Task: estimate the DFT (PBE) result for monoclinic SnSi4GeC4 (space group Cm).
Answer: D_calc 4.394 g/cm³, mean distance to the closest neighbouring atom 1.974 angstrom, lattice constant a 11.22 angstrom, b lattice parameter 3.273 angstrom, unit-cell parameter c 8.225 angstrom and β (conventional cell) 118.4 degrees

Task: estimate the DFT (PBEsol) result for orthorhombic YCo4Ni (space group Cmmm).
Answer: spin polarization around the Fermi energy -67.25 %, largest on-site spin moment 1.583 μ_B and enthalpy of mixing ΔH_mix from the P6/mmm end members YNi5 and YCo5 8.485 meV/atom

Q: What does HSE06@PBE give for YNbO4 (space group P21)?
A: The computed largest energy gap near the Fermi level is 4.586 eV and the computed HOMO-LUMO energy gap ΔEHL is 4.586 eV.
Experimentally, YNbO4 (C2/c) has an optical gap of 4.4 eV (luminescence excitation spectrum).

Task: estimate the r2SCAN+rVV10 result for a freestanding sheet of monoclinic WMoSeTe3 (space group P2_1/m) (2L).
Answer: mean distance to the closest neighbouring atom 2.628 angstrom, geometric thickness (center to center of the outermost atoms) 10.85 angstrom and mean spacing of neighbouring layers 7.141 angstrom

Task: estimate the GFN1-xTB (tight binding) result for NaCl-type AlAs.
Answer: atomic volume 17 Å³/atom
When AlAs (F-43m) is measured, the volume is 22.67 Å³/atom (diffraction).

Task: estimate the r2SCAN meta-GGA result for tetragonal HfTiZr2O8 (space group I-42m).
Answer: lattice constant a 5.031 angstrom and unit-cell parameter c 10.40 angstrom

Q: What does SevenNet-l3i5 (machine-learned potential) give for omega-phase Ti(10-10) (t_film = 18.5 Å)?
A: The surface formation energy is 1.6 J/m^2.
Experiment gives Ti (phase not stated) a mean surface energy of 1.7 J/m² (high temperature, printed temperature unit doubtful).

Q: What does HSE06 hybrid DFT give for a freestanding sheet of 2H-WSSe (space group P6_3mc) (2L) (remark: doubtful)?
A: The electron affinity is 3.1 eV.

Q: What does PET-OMAD-S+D3(BJ) (machine-learned potential) give for zinc-blende AlP (space group F-43m)?
A: The atomic volume is 20 Å³/atom.

Q: What does DFT (PBE) give for monoclinic PdPt3Ge2Si2 (space group Cc)?
A: The D_calc is 11.54 g/cm³, the mean distance to the closest neighbouring atom is 2.477 angstrom, the lattice constant a is 7.252 angstrom, the b lattice parameter is 11.63 angstrom, the unit-cell parameter c is 7.092 angstrom and the β (conventional cell) is 120.7 degrees.

Task: estimate the revPBE+D3(BJ) result for Bi at the Sn position (next to 3 Se and 3 Te) in trigonal Sn2S2SeTe (space group P3m1) (ε_biaxial = -0.75%, strain plane (0001) in the ordered-cell basis, Bi doping level 12.5%).
Answer: D(E) averaged from about 0.4 eV below to about 0.4 eV above EF 0.326 states/eV per atom

Q: What does DFT (PBE) give for ilmenite-type ZnSiO3 (space group R-3)?
A: The compression modulus is 181 GPa.
In experiments on it, the bulk modulus is 216 GPa (ilmenite, static compression XRD).

Task: estimate the r2SCAN meta-GGA result for B27 TiSi(010) (t_film = 9.1 Å).
Answer: work function Φ 3.9 eV

Task: estimate the optB86b-vdW result for neutral antisite Au on the Bi sublattice in C15 Au2Bi (24-atom supercell, Bi-rich conditions) (remark: doubtful: it includes the strain energy of another functional's geometry).
Answer: defect formation energy 1.2 eV

Task: estimate the EAM (force field) result for Au(001) (t_film = 16.3 Å).
Answer: surface formation energy 0.9 J/m^2
Experimentally, Au (Fm-3m) has a mean surface energy of 1.41 J/m² (near melting point).

Q: What does DFT (PBEsol) give for cubic NdPt3 (space group Pm-3m)?
A: The net spin moment is 0.7 μ_B/atom.

Task: estimate the DFT (PBEsol) result for a thin (0001)-oriented layer of Fe3Ni2 (~8 Å thick ({111} of the parent cubic lattice), outermost Fe replaced by Ru).
Answer: net spin moment 1.8 μ_B/atom

Q: What does DFT (PBE) give for a neutral C vacancy in alpha-CTa2 (27 atoms/cell)?
A: The D(E) averaged from about 0.4 eV below to about 0.4 eV above EF is 0.463 states/eV per atom.

Q: What does DFT-LDA give for hexagonal TaMo3Se8 (space group P-6m2)?
A: The D(E) averaged from about 0.4 eV below to about 0.4 eV above EF is 0.201 states/eV per atom.

Task: estimate the PET-OMat-S+D3(BJ) (machine-learned potential) result for Sn at the Al position (site 3 of 4) in trigonal Al4Se3S (space group P3m1) (1 in every 16 substituted).
Answer: ΔE_sub 1.0 eV

Task: estimate the r2SCAN meta-GGA result for cubic BaSnO3 (space group Pm-3m).
Answer: longitudinal wave speed cL in a polycrystal 6.429 km/s, aggregate shear-wave velocity VS 3.791 km/s and elastic-constant Debye temperature TD 517.2 K
In the lab, it shows a longitudinal speed of sound of 6.373 km/s (polycrystal, 95% dense, ultrasonic pulse-echo), a transverse speed of sound of 3333 m/s (cubic, single crystal, 298 K) and a Debye temperature of 522 K (ceramic, from elastic constants, 95% dense, ultrasonic pulse-echo).

Q: What does HSE06@PBE give for cubic NaSr2O6Cl (space group Fm-3m) (remark: doubtful)?
A: The computed largest energy gap near the Fermi level is 3.176 eV.

Task: estimate the r2SCAN meta-GGA result for tetragonal Nb2Mo3(110) (space group I4/mmm) (t_film = 9.0 Å).
Answer: D(E) averaged from about 0.2 eV below to about 0.2 eV above EF 0.722 states/eV per atom

Task: estimate the revPBE result for a sheet of SnPtSe2S2.
Answer: ionisation energy 5.3 eV